ScMg6AlB4 (space group P-6m2) was studied in DFT-r2SCAN, where its calculated band gap equals 0.00 eV.
K3SbS3 (space group R3m) was studied in DD-r2SCANH with spin-orbit coupling, where its calculated band gap equals 4.53 eV.
Within DFT-HSE06, chromium(III) vanadate (space group Cmmm) is found to have a calculated band gap of 0.00 eV. When CrVO4 (Cmcm) is measured, the optical gap is 2.62 eV (from a Tauc plot for direct transitions, at room temperature, by optical absorption, on a pressed polycrystalline pellet).
Within DFT-HSE06, YTiNbO₆ (space group P2₁/c) is found to have a calculated band gap of 4.69 eV.
Ga₂NbSbO₈ (space group P2) was studied in DFT-HSE06, where its calculated band gap equals 4.72 eV.
Within DD-RSH-CAM with spin-orbit coupling, CsNaTe (space group P4/nmm) is found to have a calculated band gap of 3.52 eV.
Within DD-r2SCANH with spin-orbit coupling, chalcopyrite silver thioaluminate (space group I4̄2d) is found to have a calculated band gap of 3.76 eV. When it is measured, the band gap is 3.13 eV (single crystal, room-temperature gap).
Within DFT-HSE06, In₂GaS₃ (space group Cm) is found to have a calculated band gap of 2.32 eV.